Crystal, Symmetry, Case, Method, Result, measured
hexagonal Nb-Ru-Cu compound Nb2RuCu3, P63/mmc, -, PET-OMat-S (machine-learned potential), Hill-averaged shear modulus G_H 58.95 GPa; Young's modulus E in the Hill approximation 159.7 GPa; elastic stiffness c11 275.1 GPa; elastic stiffness c12 193.2 GPa; elastic stiffness c13 109.2 GPa; elastic stiffness c33 286.3 GPa, -
W, Fd-3m, +2.25% biaxial strain in the (001) plane, PET-OMat-S (machine-learned potential), volume per atom 17.1 Å³/atom, unstrained W (Im-3m): volume = 15.85 Å³/atom (diffraction)
V2Pt2S6TeSe, P1, spins ferromagnetic, rVV10, magnetization M 0.16 Bohr magnetons per atom, -
tetragonal Pt-Pd-Au compound PtPd2Au, P4/mmm, -, PET-OMat-S (machine-learned potential), E_form -0.06 eV/atom, -